Simulation summary

Q: What does WC give for a (110)-oriented B2 MgPd surface (11.3 Å thick film) (remark: doubtful: it includes the strain energy of another functional's geometry)?
A: The surface energy σ is 1.25 J m⁻².

Q: What does PBE give for a Ge substitutional on Si in stishovite (SiO2) [P4_2/mnm] (sublattice concentration 1/8) (remark: doubtful: it includes the strain energy of another functional's geometry)?
A: The substitution energy is 3.59 eV.

Task: estimate the PBE result for corundum-type In2O3 [R-3c].
Answer: unit-cell parameter a 5.564 Å and lattice constant c 14.72 Å
Experiment gives In2O3 (R-3c) a = 5.49, c = 14.52 Å (corundum type).

Q: What does r²SCAN give for cubic GaSb?
A: The unit-cell parameter a is 6.133 Å.
Experiment gives it a = 6.09 Å (cubic, single crystal).

Task: estimate the PBE result for monoclinic HfTiO4 [P2_1/m] (remark: doubtful: it includes the strain energy of another functional's geometry).
Answer: formation enthalpy -3.16 eV per atom
In the lab, HfTiO4 (orthorhombic alpha-PbO2 type, disordered, Pbcn) shows a formation enthalpy of -2034 kJ/mol, or -3.513 eV/atom (powder, 298 K, oxide-melt solution calorimetry with tabulated oxide enthalpies).

Task: estimate the PBE0 result for orthorhombic Al2In2AsSb3 [Amm2].
Answer: theoretical bandgap energy 1.28 eV

Q: What does PBE+D3(BJ) give for neutral antisite Mo on the W sublattice in trigonal WMoSSe3 [P3m1] (24-site supercell)?
A: The theoretical widest gap in the density of states around EF is 0.710 eV and the theoretical E_LUMO − E_HOMO is 0.710 eV.

Task: estimate the PBE result for Sn substituting for Al (next to 8 Al, 1 Ti and 3 W) in TiWAl6 [C2/m] (1 in 18).
Answer: substitution energy 1.34 eV

Q: What does PBE give for Zn substituting for Mg in MgAg [R-3m] (12.5% Zn)?
A: The DOS within ~0.4 eV of EF is 0.294 states/eV per atom.

Q: What does HSE06@PBE give for InGaS2 [Pmn21]?
A: The theoretical minimum direct band gap is 2.517 eV.

Task: estimate the PBE result for a neutral P vacancy (site 4 of 5) in monoclinic Ga4AlP5 [Cm] (30-atom host supercell, chemical potentials taken from the elemental phases).
Answer: formation enthalpy 3.49 eV

Q: What does MACE-MPA-0 (machine-learned potential) give for Zn2Al5 [C2/m]?
A: The formation enthalpy is 0.02 eV per atom.

Task: estimate the PBEsol result for a (11-20)-oriented trigonal WMoN2 surface [P3m1] (5.8 Å thick film).
Answer: surface energy σ 1.58 J m⁻²

Task: estimate the PBE result for a Se substitutional on Sb in rhombohedral Al2AsSb [R3m] (sublattice concentration 1/7).
Answer: theoretical widest gap in the density of states around EF 0.676 eV and theoretical E_LUMO − E_HOMO 0.000 eV

Q: What does PBEsol give for a (001)-oriented monoclinic TiGe2O6 surface [C2] (5.8 Å thick film)?
A: The conduction band minimum below the vacuum level is 4.92 eV.

Task: estimate the PBEsol result for a (11-20)-oriented rhombohedral CoNi surface [R-3m] (6.1 Å thick film).
Answer: average nearest-neighbor distance ⟨dNN⟩ 2.358 Å, separation of the film's two opposite outermost atomic planes 4.720 Å and shortest interatomic contact 2.332 Å